formula & symmetry & system & experiment & method & remark & result \\
\hline
orthorhombic B$_3$N$_2$P & Imm2 & - & - & LDA & - & heat of formation -0.77 eV per atom \\
hexagonal ordered MoS$_{0.5}$Se$_{1.5}$ & P$\bar{6}$m2 & - & - & PBE+D2 & - & calculated max. energy gap near E$_F$ 0.376 eV; calculated E$_{LUMO}$ − E$_{HOMO}$ 0.376 eV \\
tetragonal LaGeSi & I$\bar{4}$m2 & (100) surface, 6.4 Å thin film & - & PBE & - & E$_{vac}$ − E$_F$ 3.49 eV \\
InSb3Se3Te3 & P1 & neutral Se-on-Sb antisite (site 3 of 3), 30-atom cell, from the pure elements & - & r2SCAN+D3(BJ) & doubtful: it includes the strain energy of another functional's geometry & formation enthalpy 1.21 eV \\
rhombohedral HfCaO$_2$F$_2$ & R3m & - & - & LDA & - & unit-cell edge length a 3.653 Å; c lattice constant 18.06 Å \\
R8 Ge & R-3 & - & Ge (Fd-3m): volume 22.64 Å³/atom (298 K, diffraction) & PBE & - & average volume per atom 21.6 A^3/atom \\
trigonal Hg$_3$MgSO$_3$ & P3m1 & - & - & MACE-MPA-0 (machine-learned potential) & - & heat of formation -0.65 eV per atom \\
rhombohedral AlGa$_3$P$_3$As & R3m & neutral vacancy on the As sublattice, 32 atoms per supercell & - & PBEsol & - & average outward displacement of the defect's nearest neighbors -0.186 Å; maximum host-atom displacement Δr$_{max}$ 0.193 Å \\
trigonal titanium tin selenide (TiSnSe$_4$) & P$\bar{3}$m1 & neutral Ti on the Sn site, 24 atoms per supercell & - & LDA & - & N(E) within ~0.4 eV of E$_F$ 0.374 states/eV per atom \\
tetragonal YBa2Cu3O6 & P4/mmm & (101) surface, 7.4 Å film & - & PW91 & - & E$_{vac}$ − E$_F$ 4.16 eV \\
stishovite (silica) & P4$_2$/mnm & - & volume 7.75 Å³/atom (diffraction) & SevenNet-l3i5 (machine-learned potential) & - & average volume per atom 8.0 A^3/atom \\
cubic perovskite cesium lead chloride & - & - & - & rSCAN & - & hole effective mass (harmonic mean over directions) 0.208 m0 \\
GeSi5P8 & Pm & - & - & PBE & - & average volume per atom 20.7 A^3/atom \\
HfMoN2 & P-6m2 & (11-20) surface, 8.9 Å film & - & PBEsol & - & N(E) within ~0.2 eV of E$_F$ 0.610 states/eV per atom \\
tetragonal yttrium scandium nitride (YSc$_4$N$_5$) & I4/m & neutral vacancy on the Y sublattice, 40 atoms per supercell & - & WC & - & calculated max. energy gap near E$_F$ 0.472 eV; calculated E$_{LUMO}$ − E$_{HOMO}$ 0.000 eV \\
CuIn2PS2 & I-4m2 & (100) surface, 4.0 Å film & - & HSE06 & - & calculated direct gap E$_g$,dir 1.888 eV \\
orthorhombic intermetallic IrNi$_2$Au & Pmmm & - & - & PBE & - & unit-cell edge length a 2.731 Å; length of lattice vector b 3.579 Å; c lattice constant 5.576 Å; ρ 15.43 g/cm³; mean NN distance 2.577 Å; minimum atomic pair distance r$_{min}$ 2.504 Å \\
trigonal intermetallic AgAuCuSn & P3m1 & (11$\bar{2}$0) surface, 8.4 Å thin film & - & PBE+D3 & - & E$_{vac}$ − E$_F$ 4.48 eV \\
WSBr & F-43m & (001) surface, 15.1 Å film & - & PBE & - & electron affinity χ 3.99 eV \\
hexagonal ordered Mo$_{0.5}$W$_{0.5}$Se$_2$ & P$\bar{6}$m2 & neutral vacancy on the Mo sublattice, 24 atoms per supercell & - & PBE+D3(BJ) & - & average outward displacement of the defect's nearest neighbors -0.069 Å; maximum host-atom displacement Δr$_{max}$ 0.069 Å \\
Cr3MnGaAl & P4mm & (110) surface, 8.2 Å film & - & PBEsol & doubtful & E$_{surf}$ 2.32 J/m2 \\
orthorhombic alumina & Pnnm & (010) surface, 9.7 Å thin film & - & PBE & - & mean NN distance 1.719 Å; distance between the top and bottom atomic planes of the slab 9.134 Å; minimum atomic pair distance r$_{min}$ 1.687 Å \\
CuP2 & P21/c & - & a = 5.8, b = 4.806, c = 7.526 Å (X-ray diffraction, on the paper's own axes), density 4.2 g/cm³ (CuP2 type, 298 K) & PBEsol & - & unit-cell edge length a 5.742 Å; length of lattice vector b 4.764 Å; c lattice constant 7.437 Å; ρ 4.444 g/cm³; mean NN distance 2.210 Å; angle between the a and c axes of the conventional cell 112.8 ° \\
beta-GaInO$_3$ & - & - & band gap 3.3 eV (β-Ga2O3 type, approximate) & revPBE+D3(BJ) & - & calculated direct gap E$_g$,dir 1.541 eV \\